{"compound": "Fe2CoNi", "space_group": "#187", "system": "+2% biaxial strain in the (11-20) plane", "method": "PBE", "net magnetic moment [μB per atom]": 1.7}
{"compound": "MnPtCoPd", "space_group": "P4mm", "method": "PBEsol", "remark": "not the ground state", "net magnetic moment [μB per atom]": 1.6}
{"compound": "ScHf2V", "space_group": "#25", "method": "WC", "net magnetic moment [μB per atom]": 0.2}
{"compound": "Cs2RbFe3F9", "space_group": "#166", "method": "r²SCAN", "net magnetic moment [μB per atom]": 0.3}
{"compound": "CoZnO3", "space_group": "#148", "method": "B3LYP", "net magnetic moment [μB per atom]": 0.2}
{"compound": "KCrGeO4", "space_group": "P213", "method": "PBE+U", "net magnetic moment [μB per atom]": 0.4}
{"compound": "LiMnRhF6", "space_group": "#102", "method": "PBE+U", "net magnetic moment [μB per atom]": 0.6}
{"compound": "TiW2NbO8", "space_group": "#47", "system": "on the lattice of TiV2NbO8", "method": "PBE", "net magnetic moment [μB per atom]": 0.0}
{"compound": "Ba2FeNbO6", "space_group": "Amm2", "system": "-1% biaxial strain in the (001) plane", "method": "PBE", "net magnetic moment [μB per atom]": 0.4}
{"compound": "holmium oxytelluride (Ho2O2Te)", "space_group": "#164", "method": "PBE", "net magnetic moment [μB per atom]": 1.5}
{"compound": "PbCrTe3", "system": "free-standing 2D crystal", "method": "PBE", "net magnetic moment [μB per atom]": 0.6}
{"compound": "Cr2SeTe", "space_group": "#99", "system": "+2.4% uniaxial strain along [100], other dimensions held", "method": "LDA", "net magnetic moment [μB per atom]": 0.2}
{"compound": "diiron phosphide (Fe2P)", "space_group": "#129", "experimental value": "Fe2P (P-62m): net moment = 0.98 μB/atom (by magnetisation measurements, on a single crystal)", "method": "PBE", "net magnetic moment [μB per atom]": 0.9}
{"compound": "Hf4Co7Ge6", "space_group": "#229", "method": "PBE", "net magnetic moment [μB per atom]": 0.0}
{"compound": "KFe2F7", "space_group": "#65", "method": "PBE+U", "net magnetic moment [μB per atom]": 0.0}
{"compound": "FeSbO4", "space_group": "F222", "system": "+2.4% biaxial strain in the (100) plane, other dimensions held", "method": "PBE+U", "net magnetic moment [μB per atom]": 0.0}
{"compound": "MgCo4O5", "space_group": "I-4m2", "method": "PBEsol", "net magnetic moment [μB per atom]": 1.0}
{"compound": "Ni", "space_group": "Fm-3m", "system": "-0.75% uniaxial strain along [110]", "experimental value": "unstrained Ni (Fm-3m): saturation moment per atom = 0.6 μB (bulk)", "method": "r²SCAN", "net magnetic moment [μB per atom]": 0.7}
{"compound": "CuMnSe2", "space_group": "#166", "method": "PBEsol", "net magnetic moment [μB per atom]": 1.0}
{"compound": "MnNiC2O6", "space_group": "R-3", "method": "HSE03", "net magnetic moment [μB per atom]": 0.3}
{"compound": "VPtTe4", "space_group": "#10", "system": "-2.4% uniaxial strain along [100], other dimensions held", "method": "PBE+D3(BJ)", "net magnetic moment [μB per atom]": 0.3}
{"compound": "manganese titanate-II", "system": "at 8 GPa", "method": "r²SCAN", "net magnetic moment [μB per atom]": 0.0}
{"compound": "VZn2Ge", "space_group": "#123", "method": "PBEsol", "net magnetic moment [μB per atom]": 0.2}
{"compound": "Sr3TiV2O9", "space_group": "P-3m1", "method": "PBE+U", "net magnetic moment [μB per atom]": 0.1}